First-principles data

Compound; Space group; System; lab value; Functional; Remark; Result
RbMnBi; #129; -; ordered moment 4.24 μB (for Mn, at 4.2 K, by neutron diffraction, on a powder); BEEF-vdW; -; maximum local spin moment 4.097 Bohr magnetons
W₂VTe₄Se₂; #156; -; -; MS-PBEl; -; maximum local spin moment 1.252 Bohr magnetons
NaTbO₂; #74; -; -; r2SCAN meta-GGA; -; maximum local spin moment 5.836 Bohr magnetons
HfVBr6; P-31m; spins up-up-down; -; r2SCANh; -; "maximum local spin moment 2.567 Bohr magnetons; energy with respect to the calculation started from parallel spins -17.71 meV per V atom"
MnCN₂; #194; -; -; r2SCAN-L; not the ground state; maximum local spin moment 4.480 Bohr magnetons
Rb₂PuO₂Cl₄; #12; +1.6% biaxial strain in the (001) plane; -; PBEsol+U; -; maximum local spin moment 2.357 Bohr magnetons
β-CrPO₄; -; spins ferromagnetic; CrPO4 (Cmcm): ordered moment 2.55 μB (for Cr, give or take 0.1, at 5 K, by neutron diffraction, on a powder); optB88-vdW; -; maximum local spin moment 2.761 Bohr magnetons
FeF₄; #121; -; -; PBEsol+SOC; -; "maximum local spin moment 3.099 Bohr magnetons; largest orbital moment magnitude on any atom 0.014 Bohr magnetons"